ScGe2BiTe5 in P3m1, -3% biaxial strain in the (0001) plane / GW (G₀W₀@PBEsol) / calculated E$_{gap}$ 0.67 eV
Zr$_5$Ge$_3$ in P6$_3$/mcm, at 3 GPa / DFT (r2SCAN) / calculated E$_{gap}$ 0.00 eV [experiment: Zr5Ge3 (P63/mcm) at ambient pressure: band gap 0 eV (metallic, no gap)]
C$_{17}$H$_{22}$O$_5$S in P1, at 3 GPa / RS-DDH / calculated E$_{gap}$ 5.75 eV
rock-salt YN, +1.5% uniaxial strain along [001] / hybrid DFT (HSE06) / calculated E$_{gap}$ 1.06 eV [experiment: unstrained YN (Fm-3m): band gap 1.5 eV]
trirutile ZnTa$_2$O$_6$ / hybrid DFT (HSE06) / calculated E$_{gap}$ 4.42 eV [experiment: ZnTa2O6 (Pbcn): band gap 4.36 eV]
BaNb$_5$O$_8$ in P4/m, +0.75% biaxial strain in the (001) plane / hybrid DFT (HSE06) / calculated E$_{gap}$ 0.00 eV
C$_{18}$H$_8$N$_4$O$_2$ in C2/m, -2% uniaxial strain along [100] / DD-PBE0 / calculated E$_{gap}$ 3.60 eV
HfZr$_3$Sb$_2$P$_2$ in P3m1, -1.5% biaxial strain in the (10-10) plane, other dimensions held / HSE12s+SOC / calculated E$_{gap}$ 0.00 eV
SnGeSe$_4$ in C2/m / hybrid DFT (HSE06) / calculated E$_{gap}$ 0.49 eV
C$_{24}$H$_{12}$Cl$_4$N$_4$O$_2$S$_8$ in P$\bar{1}$, at 1 GPa / HSE06+D3(BJ) / calculated E$_{gap}$ 0.00 eV
In$_3$Al$_2$As$_5$ in C2/m / hybrid DFT (HSE06) / calculated E$_{gap}$ 0.00 eV
trigonal CsZnCoH₆ in No. 149 / hybrid DFT (HSE06) / calculated E$_{gap}$ 3.09 eV
Sr2CoPd3Ge4 in P-4m2 / DFT (LDA) / calculated E$_{gap}$ 0.00 eV
MoSe$_3$ in Pnma / DFT (LDA) / calculated E$_{gap}$ 0.16 eV
BaMgAu$_2$As$_2$ in P$\bar{3}$m1 / HSE12s / calculated E$_{gap}$ 0.00 eV
NaSeO$_4$ in P$\bar{1}$ / DD-r2SCANH / calculated E$_{gap}$ 8.13 eV
NbPdSi in Pnma, +1% uniaxial strain along [100] / hybrid DFT (HSE06) / calculated E$_{gap}$ 0.00 eV
CrCo$_2$Ir$_2$ZnGa$_2$ in P4mm / HISS / calculated E$_{gap}$ 0.00 eV
GeSiC in I$\bar{4}$m2, +3% biaxial strain in the (001) plane, other dimensions held / GFN1-xTB (tight binding) / calculated E$_{gap}$ 0.35 eV
Ta2MoWSi2C6 in Cm, +2.4% biaxial strain in the (001) plane / vdW-DF-cx / calculated E$_{gap}$ 0.00 eV
B31 NiSi, +5.4% shear strain between [001] and [100] / LAK / calculated E$_{gap}$ 0.00 eV [experiment: unstrained NiSi (Pnma): band gap 0 eV (a metal, no gap)]
C$_{10}$H$_4$N$_2$S$_2$ in P$\bar{1}$, +1% biaxial strain in the (010) plane, other dimensions held / HSE06+D3 / calculated E$_{gap}$ 2.72 eV
Nb$_6$AgAu$_3$ in Amm2 / DFT (LDA) / calculated E$_{gap}$ 0.00 eV
C$_4$H$_5$N$_3$O$_5$ in P$\bar{1}$ / DFT (LDA) / calculated E$_{gap}$ 2.41 eV
In$_4$B$_3$P$_7$ in Imm2, at 3 GPa / DFT-PBEsol / calculated E$_{gap}$ 0.26 eV
Ta$_4$SnC$_2$S in P$\bar{6}$m2 / DFT (r2SCAN) / calculated E$_{gap}$ 0.00 eV
Ti$_2$Fe$_2$Ir$_2$AlGa in P$\bar{4}$m2 / HSEsol / calculated E$_{gap}$ 1.43 eV
KNaSr$_2$Cl$_6$ in R3, +2.25% uniaxial strain along [11-20], other dimensions held / hybrid DFT (HSE06) / calculated E$_{gap}$ 6.57 eV
WMoSSe$_3$ in P2$_1$/m, at 0.5 GPa / HSE06@PBE / calculated E$_{gap}$ 1.28 eV
Nb$_6$AlGa in Pm$\bar{3}$, on the lattice of Nb6AlSn / LDA (VWN) / calculated E$_{gap}$ 0.00 eV
InSc$_2$Al$_4$N$_7$ in R3m / DFT (r2SCAN) / calculated E$_{gap}$ 1.98 eV
V$_2$WN$_3$ in P3 / DFT-PBEsol / calculated E$_{gap}$ 0.00 eV